{"compound": "PbO", "space_group": "F-43m", "observed": "PbO (phase not stated): formation enthalpy -219.2 kJ/mol (298 K)", "method": "rev-vdW-DF2", "enthalpy of formation [eV/atom]": -1.02}
{"compound": "TiNbWRu3", "space_group": "P4mm", "method": "r2SCAN meta-GGA", "enthalpy of formation [eV/atom]": -0.28}
{"compound": "ZrMnPd6", "space_group": "P4/mmm", "method": "r2SCAN meta-GGA", "lowest Γ-point phonon frequency excluding acoustic modes (imaginary reported as negative) [cm⁻¹]": 80.48}
{"compound": "BaLaS2F", "space_group": "P4/nmm", "system": "on the lattice of BaLaSe2F", "method": "HSE06 hybrid DFT", "calculated lowest direct band-gap energy E_dir [eV]": 1.652}
{"compound": "Al6Si5", "space_group": "R-3c", "system": "under uniaxial strain of +2% in the [0001] direction, other dimensions fixed", "method": "HSE06 hybrid DFT", "average nearest-neighbor distance [Å]": 2.473, "distance from silicon to the closest atom in its first coordination shell [Å]": 2.388, "maximum first-shell bond length around silicon [Å]": 2.616}
{"compound": "matlockite-type BaFBr", "space_group": "P4/nmm", "observed": "optical gap 7.6 eV (excitation spectrum threshold)", "method": "PBE0", "calculated lowest direct band-gap energy E_dir [eV]": 6.764}
{"compound": "Ba2CdSb2", "space_group": "Cmc2_1", "method": "GGA-PBEsol", "calculated lowest direct band-gap energy E_dir [eV]": 0.468}
{"compound": "CuZrN2", "space_group": "P3m1", "method": "GGA-PBEsol", "DOS near EF (about ±0.2 eV) [states/eV per atom]": 0.930, "avg. Fermi velocity vF [10⁵ m/s]": 2.481, "Voigt–Reuss–Hill shear modulus [GPa]": 70.86, "Hill Young's modulus EH [GPa]": 190.1, "elastic stiffness constant C11 [GPa]": 334.6, "elastic stiffness constant C12 [GPa]": 161.2}